First-principles data

r²SCAN run on Zn4CuBa4Cs2Ge4Si25 in P1, triclinic finished: bulk elastic modulus = 71 GPa
r²SCAN run on ScGaO3 in P63/mmc finished: bulk elastic modulus = 204 GPa
r²SCAN run on Re5WSc2N12 in Amm2, orthorhombic finished: bulk elastic modulus = 216 GPa
r2SCAN+rVV10 run on silver telluride in P212121, orthorhombic finished: bulk elastic modulus = 62 GPa; vs measured: Ag2Te (monoclinic beta-Ag2Te, P21/c): bulk modulus = 66.48 GPa (powder, 300 K, high-pressure XRD)
r²SCAN run on CrGaMgO4 in Imma, orthorhombic finished: bulk elastic modulus = 187 GPa
r2SCAN+D4 run on Ga2Cr7Te16 in R-3m finished: bulk elastic modulus = 39 GPa
r²SCAN run on Mg4Al6OS12 in I-43m finished: bulk elastic modulus = 59 GPa
r²SCAN run on Ho2Ba3O5Cl2 in I4/mmm, tetragonal finished: bulk elastic modulus = 73 GPa
r2SCAN+rVV10 run on Ti6PdZn in P4mm finished: bulk elastic modulus = 125 GPa
r²SCAN run on WTa35N18 in P1, triclinic finished: bulk elastic modulus = 302 GPa
GGA-PBEsol run on KAlSi3O8 in P-1 finished: bulk elastic modulus = 58 GPa; vs measured: bulk modulus = 55 GPa (microcline, ultrasonic)
r2SCAN+rVV10 run on Hf2CI2 in P-3m1, trigonal finished: bulk elastic modulus = 55 GPa
r2SCAN+rVV10 run on Cd9Te7Se2 in P-4m2 finished: bulk elastic modulus = 37 GPa
r²SCAN run on Sc3C2 in P2/m, monoclinic finished: bulk elastic modulus = 101 GPa
r2SCAN+rVV10 run on Ba7SiO13B3Br in P63mc, hexagonal finished: bulk elastic modulus = 76 GPa
r2SCAN+rVV10 run on BiIn32P31 in P-43m, cubic finished: bulk elastic modulus = 69 GPa
GGA-PBEsol run on TiYGe in P4/nmm, tetragonal finished: bulk elastic modulus = 94 GPa
r²SCAN run on Zn4MnZr in F-43m, cubic finished: bulk elastic modulus = 97 GPa
r2SCAN+rVV10 run on Li6Bi8O22(O2) in P-1 finished: bulk elastic modulus = 72 GPa
r²SCAN run on AlScMgCa2SiS8 in P21/m, monoclinic finished: bulk elastic modulus = 54 GPa
r²SCAN run on Al2Fe3O2N in P-3m1, trigonal finished: bulk elastic modulus = 183 GPa
r2SCAN+rVV10 run on PbMn2O6 in P-31m finished: bulk elastic modulus = 190 GPa
r²SCAN run on Al2Bi2Ca3O3 in R32, rhombohedral finished: bulk elastic modulus = 53 GPa
r²SCAN run on Al16Pd7Hf6 in Fm-3m, cubic finished: bulk elastic modulus = 143 GPa